Computed values

We ran the Hubbard-I limit (on PBEsol, with multiplets scaled as the lanthanides' are) on UB3C3 (space group Pm-3n) and found that its valency of the f-element ion within the Hubbard-I approximation is 3 and its Hubbard-I charge-transfer energy Δ_CT (filled bands → f shell) is 3.8 eV. When Tl3PrTe4 (space group R-3m) is calculated with the Hubbard-I limit (on PBEsol, with multiplets scaled to measurement), the valency of the f-element ion within the Hubbard-I approximation is 3 and the Hubbard-I charge-transfer energy Δ_CT (filled bands → f shell) is 2.7 eV. When SmAuBi2 (space group P4/nmm) is calculated with the Hubbard-I limit (on PBEsol, with multiplets scaled to measurement), the valency of the f-element ion within the Hubbard-I approximation is 3 and the Hubbard-I charge-transfer energy Δ_CT (filled bands → f shell) is 0.7 eV. When LiEuH3 (space group Pm-3m) is calculated with the Hubbard-I limit (on PBEsol, with multiplets scaled to measurement), the valency of the f-element ion within the Hubbard-I approximation is 2. We ran the Hubbard-I limit (on PBEsol, with multiplets scaled to measurement) on Li3EuBi2 (space group P-3m1) and found that its valency of the f-element ion within the Hubbard-I approximation is 2. When YbFe4Al8 (space group I4/mmm) is calculated with the Hubbard-I limit (on PBEsol, with multiplets scaled to measurement), the valency of the f-element ion within the Hubbard-I approximation is 3 and the Hubbard-I charge-transfer energy Δ_CT (filled bands → f shell) is 0.7 eV. When YbCo4P12 (space group Im-3) is calculated with the Hubbard-I limit (on PBEsol, with multiplets scaled to measurement), the valency of the f-element ion within the Hubbard-I approximation is 2. We ran the Hubbard-I limit (on PBEsol, with multiplets scaled as the lanthanides' are) on UBe2C2 (space group P-3m1) and found that its valency of the f-element ion within the Hubbard-I approximation is 4 and its Hubbard-I charge-transfer energy Δ_CT (filled bands → f shell) is 1.4 eV. We ran the Hubbard-I limit (on PBEsol, with multiplets scaled to measurement) on CeIr2B2 (space group Fddd) and found that its valency of the f-element ion within the Hubbard-I approximation is 3 and its Hubbard-I charge-transfer energy Δ_CT (filled bands → f shell) is 3.7 eV.